| crystal | symmetry | case | theory | remark | result | measured |
|---|---|---|---|---|---|---|
| Ni2AuAl4 | R-3m | on the lattice of Ni2CuAl4 | HSE06 | - | density of states N(E) averaged over approximately E_F ± 0.2 eV 0.345 states/eV per atom | - |
| hexagonal SrPtO3 | #182 | - | r2SCAN+D3(BJ) | - | reciprocal of the direction-averaged inverse hole effective mass 2.187 m_e | - |
| cubic Cs3AlF6 | #225 | - | PBE0 | - | calculated direct gap E_g,dir 9.194 eV | - |
| WC-type MoN | - | - | SevenNet-l3i5 (machine-learned potential) | - | bulk modulus B 355 GPa | MoN (P63mc): bulk modulus = 345 GPa (powder, synchrotron X-ray diffraction in a diamond anvil cell) |
| rhombohedral SnSi7C3Ge5 | #160 | +2.25% [1-100]/[11-20] shear strain | GFN1-xTB (tight binding) | - | calculated energy band gap 0.00 eV | - |
| trigonal Au2Pt7 | #162 | at the lattice parameters of Ru2Pt7 | PBEsol | - | density of states N(E) averaged over approximately E_F ± 0.2 eV 1.251 states/eV per atom; VRH shear modulus G 77.85 GPa; polycrystalline Young's modulus (Hill) 217.1 GPa; C11 464.2 GPa; C12 278.4 GPa; C13 276.3 GPa | - |
| orthorhombic SbAl2NAs2 | #44 | - | LDA | doubtful: it includes the strain energy of another functional's geometry | ΔE_f -0.15 eV per atom | - |
| monoclinic Sn5Pb4Si | #8 | - | HSE06 | - | calculated energy band gap 0.00 eV | - |
| Mg2LaTaO6 | R-3 | at 2.5 GPa | r²SCAN | - | ΔV/V -1.486 % | - |
| Hf3Te2Se | C2/m | on the lattice of Ti3Te2Se | BEEF-vdW | - | density of states N(E) averaged over approximately E_F ± 0.4 eV 0.663 states/eV per atom | - |
| hexagonal Ag6ZnGa | #187 | - | PBEsol | - | cell volume per atom 16.1 Å³/atom | - |
| tetragonal WCo2Al3 | #123 | - | r²SCAN | - | bulk modulus B 193 GPa | - |